Calculated properties

Nd3Pd3Bi4 (P-4m2) / r²SCAN (remark: 4f moments left out) / net magnetization: 0.00 μB/atom
Na2NbF6 (No. 136) / r²SCAN / net magnetization: 0.11 μB/atom
Li2CuN (No. 164) / r²SCAN+rVV10 / net magnetization: 0.00 μB/atom
Ba2SrSnN (No. 166) / DFT-LDA / net magnetization: 0.00 μB/atom
Chevrel-phase LaMo6Se8 / GGA-PBE / net magnetization: 0.00 μB/atom
BaBe2P2 (No. 164) / r²SCAN+rVV10 / net magnetization: 0.00 μB/atom
Rb9K28Cl37 (No. 115) / r²SCAN+rVV10 / net magnetization: 0.00 μB/atom
VO (vanadium monoxide) (No. 59) / r²SCAN / net magnetization: 0.00 μB/atom
CsLuSe2 (No. 187) / r²SCAN+rVV10 / net magnetization: 0.00 μB/atom
CaFeO3 (calcium ferrate(IV)) (No. 2) / r²SCAN+U / net magnetization: 0.00 μB/atom
FeThI4Cl2 (No. 12) / r²SCAN+U / net magnetization: 0.00 μB/atom
LiCa2P (No. 194) / GGA-PBE / net magnetization: 0.00 μB/atom
EuRh2Be3 (No. 191) / GGA-PBE / net magnetization: 1.17 μB/atom
HfIrGa2 (No. 63) / r²SCAN / net magnetization: 0.00 μB/atom
Mn2AgAsSe (No. 8) / r²SCAN+rVV10 / net magnetization: 0.00 μB/atom
Cs2NaBi (Fm-3m) / r²SCAN+rVV10 / net magnetization: 0.00 μB/atom
Ni2HfS4 (No. 12) / r²SCAN+rVV10 / net magnetization: 0.00 μB/atom
Cr3Ge (Pm-3n) / GGA-PBE / net magnetization: 0.00 μB/atom
Cr2VS4 (No. 8) / r²SCAN / net magnetization: 0.00 μB/atom
kagome Fe3Sn2 / r²SCAN / net magnetization: 1.46 μB/atom [expt.: net moment = 1.18 μB/atom (roughly, at 5 K)]
Cu4ScO8 (No. 82) / r²SCAN / net magnetization: 0.08 μB/atom
WMn4SiB2 (No. 140) / r²SCAN (remark: the magnetic order is undecided) / net magnetization: 0.00 μB/atom
Li2CdSnS4 (No. 7) / r²SCAN / net magnetization: 0.00 μB/atom
Ruddlesden–Popper bilayer strontium ruthenate (No. 68) / r²SCAN (remark: the magnetic order is undecided) / net magnetization: 0.33 μB/atom